First-principles data

Q: What does WC give for FeBiO3 (R-3c)?
A: The density of electronic states g(E) within roughly 0.4 eV on either side of the Fermi level is 0.560 states/eV per atom, the spin polarisation near the Fermi level is -52.31 % and the max. atomic spin moment ms is 3.363 Bohr magnetons.
Experimentally, FeBiO3 (R3c) has an ordered moment of 3.9 μB (for Fe, give or take 0.2, including the spin that spreads onto neighbouring oxygen, at 5 K, by inelastic neutron scattering, on a single crystal).

Task: estimate the SCAN+rVV10 result for ZrLa2O5 (Cmcm).
Answer: computed largest gap near EF 3.940 eV and computed HOMO-LUMO energy gap ΔEHL 3.940 eV

Task: estimate the r²SCAN result for Co2NiGa3 (P-3m1) (remark: doubtful).
Answer: elastic stiffness constant C44 72.00 GPa, Poisson's ratio (Voigt–Reuss–Hill average) 0.298, polycrystalline P-wave velocity 5.627 km s⁻¹, polycrystalline transverse sound velocity 3.016 km s⁻¹ and Debye temperature from elastic constants 440.0 K

Task: estimate the r²SCAN result for Ni3RuV4Zr4 (Amm2).
Answer: lattice parameter a 8.221 angstrom, length of lattice vector b 5.136 angstrom and unit cell dimension c 8.787 angstrom